Calculated properties

According to r²SCAN, Ca4 Fe1 Li1 O16 Pd10 in No. 121 has a volume per atom of 12 Å3/atom. At the r²SCAN level, 4H-GaAs shows a volume per atom of 23 Å3/atom. As measured, GaAs (F-43m) has a volume of 22.59 Å³/atom (diffraction).